Simulation summary

| Compound | Space group | Case | Theory | Remark | Volume per atom [Å3/atom] | observed |
|---|---|---|---|---|---|---|
| TiGeO4 | Cmmm | pressure: 5 GPa | GGA-PBEsol | - | 9.7 | - |
| CdSn2Se2Te | Imm2 | - | GGA-PBEsol | - | 26.7 | - |
| Ga5AlN6 | R3 | - | MACE-MPA-0 (machine-learned potential) | - | 11.5 | - |
| Th2BiO2I | P4mm | - | r²SCAN | doubtful: it relaxed to a cell whose proportions differ from the given one's by over 8% | 25.6 | - |
| RhFe | Cmmm | - | DFT-LDA | - | 12.4 | RhFe (Pm-3m): volume 13.41 Å³/atom (diffraction) |
| InB2As2P | P3m1 | - | GGA-PBEsol | - | 16.6 | - |
| GeSi8C | Imm2 | - | DFT-LDA | - | 17.5 | - |
| Ag3Cu3Sn2 | Pm | (001) plane strained biaxially by -0.75% | PET-OMAD-S (machine-learned potential) | - | 16.0 | - |